Task: estimate the rVV10 result for pyrite-type RuS₂ in Pa-3.
Answer: calculated energy gap 0.6 eV
When RuS2 (Pa-3) is measured, the band gap is 1.4 eV (laurite, approximate value).

Task: estimate the r2SCAN+D3 result for sursassite (Mn₂Al₃Si₃O₁₁(OH)₃) (remark: D3 may have made this false).
Answer: spin contribution to the Mn magnetic moment 4.23 μ_B

Q: What does optB88-vdW give for AlB2-type ErSi₂?
A: The cell volume per atom is 19 Å^3/atom.

Task: estimate the HSE06+D3 result for CoP₂ in P2₁/c.
Answer: cell volume per atom 12 Å^3/atom

Task: estimate the HSE06 result for Tl₂TeBr₆ in P4/mnc.
Answer: cell volume per atom 36 Å^3/atom
Measurements on Tl2TeBr6 (P4/mnc) find a volume of 33.10 Å³/atom (diffraction).

Q: What does r2SCANh give for Ba₂GdInTe₅ in Cmc2₁?
A: The a-axis length is 4.577 angstrom, the cell length b is 20.571 angstrom and the lattice constant c is 14.288 angstrom.
In the lab, Ba2GdInTe5 (Cmc21) shows a = 4.501 Å (153 K, X-ray diffraction, on the paper's own axes).

Q: What does B3LYP give for Li3N in P6/mmm (on the r2SCAN structure)?
A: The calculated energy gap is 2.7 eV.
Experiment gives it a band gap of 2.2 eV (300 K).

Q: What does revTPSS give for half-Heusler ErPdBi?
A: The bulk modulus B is 91 GPa.

Task: estimate the r2SCAN0 result for B19 TiPt.
Answer: cell volume per atom 15 Å^3/atom
As measured, TiPt (Pm-3m) has a volume of 16.26 Å³/atom (diffraction).

Task: estimate the revPBE result for NaCl-type SmTe (4f electrons treated as valence).
Answer: longitudinal sound speed 3.07 km s⁻¹, transverse speed of sound 1.86 km s⁻¹ and Debye temperature (ΘD) 181 K
As measured, SmTe (Fm-3m) has a Debye temperature of 151 K (NaCl type, 298 K, diffraction, X-ray Debye-Waller factors).

Q: What does r²SCAN give for A15 Ti3Ir in Pm-3n?
A: The cell volume per atom is 16 Å^3/atom.
In the lab, it shows a volume of 15.64 Å³/atom (diffraction).

Q: What does HSE06+D3 give for epsilon-FeSi in P2₁3?
A: The ΔEf is -0.3 eV per atom.
Experimentally, it has a formation enthalpy of -76.9 kJ/mol (298 K).

Q: What does HSE06 give for cubic Sc₂O₃?
A: The G_iso is 89.3 GPa, the Young's modulus (isotropic average) is 230 GPa, the effective isotropic Poisson ratio is 0.290, the elastic modulus C11 is 292 GPa, the elastic modulus C12 is 129 GPa and the elastic modulus C13 is 129 GPa.
Experiment gives it a shear modulus of 90.5 GPa (on a polycrystal), a Young's modulus of 228 GPa (polycrystal, 99.8% dense, ultrasonic pulse-echo) and a Poisson's ratio of 0.288 (polycrystal, 99.8% dense, ultrasonic pulse-echo).

Task: estimate the optB86b-vdW result for orthorhombic PdSe₂ (remark: the same as without the splitting, since it is a metal in optB86b-vdW).
Answer: highest Γ-point phonon frequency including LO-TO splitting 199 1/cm

Q: What does vdW-DF2 give for hexagonal CrH in P6₃/mmc?
A: The elastic modulus C33 is 394 GPa, the elastic modulus C44 is 152 GPa and the elastic modulus C66 is 111 GPa.

Q: What does HSE06+D3 give for NaCaB₅O₆(OH)₆·5H₂O in P-1?
A: The calculated lowest direct bandgap is 7.17 eV.